WMo2Ni2 [I4mm], uniaxial [001] strain of -2.4% by r²SCAN => volume 13.5 Å³ per atom
C14H16N2S6 [P-1], at 4 GPa by r²SCAN+D3(BJ) => volume 9.3 Å³ per atom
Ba2Bi2O5 [P21/c], at a pressure of 3 GPa by SevenNet-l3i5 (machine-learned potential) => volume 18.5 Å³ per atom
Mg5Sn3 [P4/mmm] by PET-OMat-S (machine-learned potential) => volume 24.1 Å³ per atom
RbLiH2Br2Cl2 [C2], C2 chemical order, 22% hetero-pairs by r²SCAN => volume 25.3 Å³ per atom
RhCu11 [C2/m] by GFN1-xTB (tight binding) => volume 13.8 Å³ per atom
sodium titanium disulfide [P-3m1] by r²SCAN-L => volume 17.9 Å³ per atom [measured: NaTiS2 (R-3m): volume = 17.87 Å³/atom (diffraction)]
In5AlP2As4 [P4mm] by PET-OMat-S (machine-learned potential) => volume 22.7 Å³ per atom
C10H6S2 [P-1], at a pressure of 0.5 GPa by HSE06+D3 => volume 11.1 Å³ per atom [measured: C10H6S2 (P-1) at ambient pressure: volume = 11.80 Å³/atom (298 K, diffraction)]
FeTi2S4 [F-43m] by PET-OMat-S (machine-learned potential) => volume 17.9 Å³ per atom
NaScAs2O7 [C2], +2% biaxial strain in the (001) plane by PET-OMAD-S (machine-learned potential) => volume 13.6 Å³ per atom
NaF5 [I41/amd], at 5 GPa by r²SCAN => volume 11.5 Å³ per atom